DFT results

crystal	symmetry	case	theory	remark	result	experiment
cobalt aluminide	C2/m, #12	(010) surface plane, 5.8 Å slab	CHGNet 0.3.0 (machine-learned potential)	-	surface energy per unit area 1.80 J/m²	-
Cd₄PbS₅	C2/m, #12	neutral S vacancy (V_{S}) (next to 4 Cd and 2 Pb), 30-atom supercell, elemental reference states	DFT-PBEsol	-	formation energy E_f 2.44 eV	-
D022 TiAl3	I4/mmm	neutral Al vacancy (site 2 of 2), 36-atom cell	DFT (r2SCAN)	-	mean density of states in a window of roughly ±0.4 eV centred on EF 0.481 states/eV per atom	-
ordered AlP₀.₈As₀.₂	R3m, #160	-	DFT-PBE	without LO-TO splitting	highest phonon wavenumber at q = 0 (without LO–TO splitting) 459 cm^-1	-
B20 RhGe	P213	(001) surface, 4.8 Å film	DFT-PBEsol	-	avg. NN distance rNN 2.466 Å; slab thickness d between the centres of the outermost atoms 3.019 Å; separation of the closest pair of atoms 2.465 Å	-
Hf3TiC2N2	P4mm	-	PET-OMAD-S (machine-learned potential)	-	C44 136.0 GPa	-
CdI2-type tin diselenide	-	ultrathin sheet, 1 monolayer	DFT (LDA)	doubtful: it includes the strain energy of another functional's geometry	formation energy -0.27 eV/atom	-
Ga6P2AsSb3	Pm	neutral As-on-P antisite (site 1 of 2), 24-atom cell, from the pure elements	PBE+D3(BJ)	doubtful: it includes the strain energy of another functional's geometry	formation energy E_f 0.14 eV	-
FeNi2	I4/mmm	(110) surface, 7.1 Å film	AM05	-	work function φ 4.36 eV	-
AlAs₃GaIn	P1, #1	-	HSE06@PBE	-	calculated widest band gap in the vicinity of the Fermi level 1.085 eV; calculated energy of the lowest unoccupied state relative to the highest occupied state 1.085 eV	-
NiRh₄Y	Cmmm, #65	-	SevenNet-l3i5 (machine-learned potential)	doubtful: the cell and its end members may not have kept one structure	YNi₅–YRh₅ mixing energy (P6/mmm endmembers as reference) -21.02 meV per atom	-
AgCl₆Cs₂Y	Fm3̄m, #225	Sr substituting for Y (Sr_{Y}), 1 out of 4	MACE-MPA-0 (machine-learned potential)	-	substitution energy 1.53 eV	-
corundum-type gallium(III) oxide	-	(0001) surface plane, 4.5 Å slab	HSE06@PBE	-	calculated E_gap 3.90 eV	bulk Ga2O3 (α, corundum, R-3c): band gap = 5.1 eV
ordered Ga₀.₅Al₀.₅P₀.₅Sb₀.₅	R3m, #160	(112̄0) surface plane, 6.2 Å slab	HSE06@PBE	-	electron affinity χ 4.65 eV	-
MoGe2	Pnma	(100) surface, 9.5 Å film	DFT-PBE	-	mean density of states in a window of roughly ±0.2 eV centred on EF 0.612 states/eV per atom	-
Bi₂SSeTe	R3m, #160	ultrathin sheet, 3-layer	revPBE+D3(BJ)	-	calculated E_gap 0.23 eV	-
CoPd	-	(001) thin film, t_film ≈ 9 Å, surface ∥ parent {311}_cubic, outermost Pd → Rh	DFT-PBEsol	-	mean density of states in a window of roughly ±0.2 eV centred on EF 1.280 states/eV per atom; spin polarization near the Fermi level -53.28 %; maximum spin magnetic moment on a single atom 1.930 μB	-
cesium tetrabromopalladate(II)	P4/mmm, #123	-	HSE06@PBE	-	calculated energy of the lowest unoccupied state relative to the highest occupied state 2.876 eV	-
VSnSe4	P2/m	sheet, 1 layer	vdW-DF-cx	doubtful: it includes the strain energy of another functional's geometry	formation energy -0.40 eV/atom	-
BiS₃Sb	C2/m, #12	ultrathin sheet, 2-layer	PBEsol+D3	-	electron affinity χ 5.25 eV	-
Mo	Im-3m	(110) surface, 13.4 Å film	PBE+rVV10L	-	work function φ 4.65 eV	work function = 4.95 eV ((110) face)
ordered Cd₀.₇₅Zn₀.₂₅S₀.₇₅Se₀.₂₅	Ima2, #46	neutral S on the Se site (S_{Se}), 32-atom supercell, elemental reference states	DFT (r2SCAN)	doubtful: it includes the strain energy of another functional's geometry	formation energy E_f -0.27 eV	-
SiSn	F-43m	neutral Si vacancy, 32-atom cell	DFT-PBEsol	doubtful: the moment doesn't fit the electron count, so bands are partly filled on this k-mesh	total magnetization of the cell 0.663 μB; maximum spin magnetic moment on a single atom 0.030 μB	-
MnMo	Cmmm, #65	(010) surface plane, 4.2 Å slab	DFT-PBEsol	-	avg. NN distance rNN 2.457 Å; slab thickness d between the centres of the outermost atoms 2.076 Å; separation of the closest pair of atoms 2.357 Å	-